DFT results

PBE+D3(BJ) run on trigonal MoSSe (P3m1) finished: calculated minimum direct band gap = 0.891 eV
r2SCAN run on trigonal ordered Ga0.5Al0.5Sb (P3m1) finished: calculated minimum direct band gap = 0.511 eV
LDA run on PbCl2-type calcium fluoride finished: calculated minimum direct band gap = 7.100 eV; vs measured: CaF2 (fluorite, Fm-3m): smallest direct gap 11.7 eV (single crystal, Γ15-Γ1 interband transition, above exciton peak, reflection spectra)
PBE run on eulytine (bismuth orthosilicate) (remark: doubtful: the k-points may have missed a band edge, or a crossing of bands) finished: calculated minimum direct band gap = 3.989 eV; vs measured: optical gap 4.35 eV (single crystal, transmission cut-off wavelength)